{"formula": "K2ZnSiSe4", "sg": "I-4", "case": "on the lattice of K2CdSiSe4", "xc": "HSE06@PBE", "calculated direct band gap [eV]": 2.831}
{"formula": "La4 N2 Te3", "sg": "Pnnm, no. 58", "xc": "GGA-PBE", "atomic volume [Å3/atom]": 30.3}
{"formula": "Sb2 Te3", "sg": "R-3m, no. 166", "case": "at 2 GPa", "xc": "PBE+D3", "wavenumber of the lowest-lying optical phonon at the Brillouin zone centre (negative if imaginary) [cm-1]": 57.62}
{"formula": "tantalum niobium oxide (TaNb3O8)", "sg": "Pmmm, no. 47", "xc": "SevenNet-0 (machine-learned potential)", "formation enthalpy [eV/atom]": -2.50}
{"formula": "barium zirconium tin oxide (Ba2ZrSnO6)", "sg": "P4/mmm, no. 123", "case": "+2.4% biaxial strain parallel to (001)", "xc": "GGA-PBE", "calculated VBM–CBM gap [eV]": 2.22, "experiment": "unstrained BaZr0.5Sn0.5O3 (alloy, Pm-3m): band gap 4.2 eV (UV-vis diffuse reflectance at room temperature)"}
{"formula": "Ba1 Hf1 O2 S1", "sg": "P4/mmm, no. 123", "xc": "GW (G0W0 from PBE)", "calculated VBM–CBM gap [eV]": 3.06}
{"formula": "Hf2 S2 Se1 Te1", "sg": "Pm, no. 6", "xc": "PBE+D3(BJ)", "D_calc [g/cm3]": 7.210, "average nearest-neighbor distance [Å]": 2.593, "unit cell dimension a [Å]": 6.241, "unit-cell parameter b [Å]": 3.577, "lattice parameter c [Å]": 12.96, "angle between the a and c axes of the conventional cell [degrees]": 91.42}
{"formula": "Ge1 P8 Si4 Sn1", "sg": "Pm, no. 6", "xc": "GGA-PBE", "D_calc [g/cm3]": 2.926, "average nearest-neighbor distance [Å]": 2.288, "unit cell dimension a [Å]": 9.713, "unit-cell parameter b [Å]": 3.695, "lattice parameter c [Å]": 9.980, "angle between the a and c axes of the conventional cell [degrees]": 119.1}
{"formula": "Co2 Ge1 Si1", "sg": "P21, no. 4", "case": "-1.2% [001] uniaxial strain", "xc": "PET-MAD-S 1.6+D3(BJ) (machine-learned potential)", "remark": "without LO-TO splitting", "ω_max(Γ) [cm-1]": 440}
{"formula": "lithium silver germanide (LiAg2Ge)", "sg": "Fm-3m, no. 225", "xc": "GGA-PBE", "D(E) averaged from about 0.2 eV below to about 0.2 eV above EF [states/eV per atom]": 0.252, "average Fermi velocity [10⁵ m/s]": 9.969, "intraband plasma frequency ωp (isotropic average) [eV]": 6.236, "directionally averaged resistivity–mean free path product [10⁻¹⁶ Ω m²]": 12.54}
{"formula": "indium gallium selenide (InGaSe2)", "case": "atomically thin sheet, both in-plane lattice constants changed by +4.8%", "xc": "HSE06@PBE", "calculated VBM–CBM gap [eV]": 1.49}
{"formula": "T′-phase Nd2CuO4", "case": "(001) plane strained biaxially by -3%, remaining dimensions unchanged", "xc": "GGA-PBE", "remark": "doubtful", "energy relative to the unstrained structure [meV/atom]": 32.72}
{"formula": "InGaP2", "sg": "P3m1", "case": "+1.6% biaxial strain in the (0001) plane", "xc": "PW91", "calculated direct band gap [eV]": 0.292, "experiment": "unstrained InGaP2 (alloy, F-43m): band gap 1.9 eV (295 K)"}
{"formula": "Cu1 Ga1 Se1 Te1", "sg": "P4/mmm, no. 123", "xc": "PBE+D4", "atomic volume [Å3/atom]": 20.0}
{"formula": "CdZrCSe", "sg": "P3m1", "case": "+2% uniaxial strain along [0001], other dimensions held", "xc": "SevenNet-l3i5 (machine-learned potential)", "remark": "without LO-TO splitting", "ω_max(Γ) [cm-1]": 647}
{"formula": "Ta3VC4", "sg": "C2/m", "case": "on the lattice of Ta3NbC4", "xc": "LAK", "magnetic moment [Bohr magnetons per atom]": 0.14}
{"formula": "B1 In1 N1 Sb1", "sg": "P3m1, no. 156", "xc": "rev-vdW-DF2", "D(E) averaged from about 0.2 eV below to about 0.2 eV above EF [states/eV per atom]": 0.293}
{"formula": "magnesium zinc oxide (MgZnO2)", "sg": "P4mm, no. 99", "xc": "HSE06@PBE", "calculated VBM–CBM gap [eV]": 3.79, "experiment": "Mg0.5Zn0.5O (alloy): band gap 4.5 eV (film)"}
{"formula": "tin sulfide (SnS)", "sg": "Pnma, no. 62", "xc": "GGA-PBEsol", "calculated VBM–CBM gap [eV]": 0.60, "experiment": "band gap 1.07 eV (orthorhombic, ceramic)"}
{"formula": "tantalum germanide (Ta5Ge3)", "sg": "I4/mcm, no. 140", "xc": "MS2", "D(E) averaged from about 0.4 eV below to about 0.4 eV above EF [states/eV per atom]": 0.375}
{"formula": "intermetallic WRhCo2", "sg": "P4/mmm, no. 123", "xc": "r²SCAN", "magnetic moment [Bohr magnetons per atom]": 0.26}
{"formula": "Ga1 Sb1 Se2 Te1", "sg": "Cm, no. 8", "case": "+2% biaxial strain parallel to (100)", "xc": "PBE+D3", "remark": "doubtful", "D(E) averaged from about 0.2 eV below to about 0.2 eV above EF [states/eV per atom]": 0.157}
{"formula": "Ca6SnSiN2", "sg": "Fm-3m", "xc": "GGA-PBEsol", "formation enthalpy [eV/atom]": -0.79}
{"formula": "4H-ZnS", "case": "+0.8% biaxial strain parallel to (0001)", "xc": "Stillinger-Weber (force field)", "energy relative to the unstrained structure [meV/atom]": 0.730, "mean biaxial stress (tension positive) [GPa]": 0.736}